## Ba<sub>2</sub>Mg<sub>2</sub>SeS<sub>3</sub> (Pmm2)
DFT (r2SCAN) results
wavenumber of the lowest-lying optical phonon at the Brillouin zone centre (negative if imaginary): 49.28 1/cm
average ε<sub>∞</sub>: 4.716
n<sub>avg</sub> (long-wavelength limit, mean over directions): 2.172

## ZrSnS<sub>3</sub>Te (P3m1)
r2SCAN+D3(BJ) results
DOS within ~0.2 eV of E<sub>F</sub>: 0.245 states/eV per atom

## Ta3NbV6Al2 (R3m)
DFT (PBEsol) results
DOS within ~0.4 eV of E<sub>F</sub>: 1.052 states/eV per atom
isotropic shear modulus μ (Hill approximation): 76.56 GPa
E<sub>VRH</sub>: 202.7 GPa
highest Gamma-point phonon wavenumber of the calculated cell: 465.0 1/cm
E<sub>mix</sub> (ref. Nb<sub>2</sub>V<sub>3</sub>Al and Ta<sub>2</sub>V<sub>3</sub>Al, both R-3m): 0.143 meV per atom
Poisson's ratio from the Hill-averaged bulk and shear moduli: 0.324

## BaBi<sub>2</sub>S<sub>2</sub>O<sub>4</sub> (C2)
DFT (PBEsol) results
remark: doubtful
m<sub>h</sub>* (harmonic average over directions): 1.881 m_0

## AuSn2 (R-3m)
DFT (PBEsol) results
volume: 24.7 Å^3/atom
experimental value: AuSn2 (Pbca): volume = 23.88 Å³/atom (diffraction)

## CaLuZn<sub>4</sub> (F-43m)
PET-OMat-S (machine-learned potential) results
volume: 19.2 Å^3/atom

## Ir<sub>2</sub>NiGa (P4/mmm)
DFT (r2SCAN) results
wavenumber of the lowest-lying optical phonon at the Brillouin zone centre (negative if imaginary): 73.07 1/cm

## InAl<sub>5</sub>As<sub>3</sub>Bi<sub>3</sub> (P3m1)
SevenNet-l3i5 (machine-learned potential) results
wavenumber of the lowest-lying optical phonon at the Brillouin zone centre (negative if imaginary): 21.67 1/cm

## NiAs-type ScTe
MS-B86bl results
remark: doubtful
average band velocity magnitude at E<sub>F</sub>: 3.170 10⁵ m/s

## Na2ClI (I-42d)
hybrid DFT (HSE06) results
calculated electronic band gap: 4.72 eV

## Cu<sub>2</sub>ZrP<sub>2</sub> (P-3m1)
HSE12s+SOC results
DOS within ~0.2 eV of E<sub>F</sub>: 0.085 states/eV per atom

## Mg<sub>2</sub>HfO<sub>4</sub> (C2/m)
GW (G0W0 from r2SCAN) results
calculated electronic band gap: 6.05 eV